r2SCAN meta-GGA gives face-centered cubic Ag (ε_[111] = -0.8%, uniaxial) an average volume per atom of 17.2 Å3/atom. As measured, unstrained Ag (Fm-3m) has a volume of 17.06 Å³/atom (diffraction).